At the r²SCAN level, RuRh6Pd (space group P4/mmm, no. 123) shows an atomic volume of 14 Å3/atom.
According to r²SCAN+rVV10, Sr4Bi2S (space group Cmce, no. 64) has a formation energy from the elements of -1.4 eV/atom.
At the HSE level, IrS2 (space group P-1, no. 2) shows a computed minimum vertical gap between the valence and conduction bands of 1.05 eV, a computed band gap including spin-orbit coupling of 0.61 eV and a computed minimum vertical band gap in the presence of SOC of 1.07 eV. Measurements on IrS2 (Pnma) find a band gap of 0.9 eV (powder, 300 K, optical absorption) and an optical gap of 0.9 eV (300 K, direct).
At the r²SCAN+rVV10 level, K4AuI3 (space group Cmmm, no. 65) shows an average Bader charge of K of 0.82 e, an average Bader charge of Au of -0.82 e and an average Bader charge of I of -0.82 e.
According to r²SCAN, TaO(PO4) (space group Cc, no. 9) has a cohesive energy with SOC of 6.38 eV/atom.
According to HSE, Bi2Ir2O7 (space group Fd-3m) has a computed band gap including spin-orbit coupling of 0.00 eV. Experimentally, it has a band gap of 0 eV (a metal, no gap).
At the r²SCAN level, Ni2PdPt (space group Cmmm, no. 65) shows an intensity reflection coefficient at 450 nm of 63 %, an intensity reflection coefficient at 550 nm of 68 %, an intensity reflection coefficient at 633 nm of 70 % and an intensity reflection coefficient at 650 nm of 71 %.
According to r²SCAN, Li8CoN3 (space group C2/m, no. 12) has an E above hull of 0.0 meV/atom, an E_coh per atom of 3.08 eV/atom and a ρ_calc of 2.02 g/cm³.